First-principles data

Task: estimate the PET-MAD-S 1.6 (machine-learned potential) result for NbAs [P63mc, #186] (remark: doubtful: it relaxed to a cell whose proportions differ from the given one's by over 8%).
Answer: E_f 0.03 eV per atom

Task: estimate the r²SCAN result for Ga2TeS [Fmmm, #69] (remark: doubtful: the gap is so narrow that the bands may be crossed or inverted).
Answer: calculated VBM–CBM gap 0.06 eV

Task: estimate the EAM (force field) result for Fe9PtNi2 [P4/mmm, #123] (remark: doubtful: it relaxed to a cell whose proportions differ from the given one's by over 8%).
Answer: lowest optical-branch frequency at the BZ center (negative for an imaginary mode) 97.40 1/cm

Q: What does WC give for L10 NiFe [P4/mmm]?
A: The electronic density of states near the Fermi level (within about 0.2 eV) is 0.643 states/eV per atom, the mean Fermi velocity ⟨v_F⟩ is 4.538 10⁵ m/s, the spin polarization near E_F is -24.98 % and the max. atomic spin moment m_s is 2.519 μ_B.
When NiFe (alloy, Fm-3m) is measured, the ordered moment is 2.6 μB (for Fe, neutron diffuse scattering).